| Formula | Space group | System | Functional | Result | expt. |
|---|---|---|---|---|---|
| Mg2Zn3S4Se | R3m | +4.5% biaxial strain in the (0001) plane, other dimensions held | PBEsol | hole mass (harmonic mean over directions) 0.412 m_e; energy relative to the unstrained cell 36.42 meV/atom; mean in-plane stress, positive in tension 5.692 GPa | - |
| PdAu | R-3m | +1.6% biaxial strain in the (0001) plane | PBEsol | strain normal to the (0001) plane -1.570 % | - |
| SrTiO3 | P4mm | - | MACE-MPA-0 (machine-learned potential) | volume 12.3 Å³ per atom | SrTiO3 (Pm-3m): volume 11.91 Å³/atom (diffraction) |
| Zn2As2O7 | C2/m | +1.5% biaxial strain in the (100) plane, other dimensions held | PBE | mean distance to the nearest neighbour 1.786 Å; shortest distance from O to its first shell of neighbours 1.716 Å; longest distance from O to its first shell of neighbours 1.751 Å | - |
| Ba10InAl10Bi | Pmm2 | +2.4% biaxial strain in the (001) plane | r²SCAN+SOC | density of states within about 0.4 eV of the Fermi level 0.456 states/eV per atom | - |
| Cu2Mn2AsBi | P4mm | - | PW91 | net moment 1.35 μB per atom | - |
| Co5Ge2Si3 | P4/mmm | +1.5% biaxial strain in the (001) plane | PBEsol | volume 11.1 Å³ per atom | - |
| In2GaN3 | P-3m1 | +1.5% biaxial strain in the (10-10) plane | LDA | volume 11.4 Å³ per atom | - |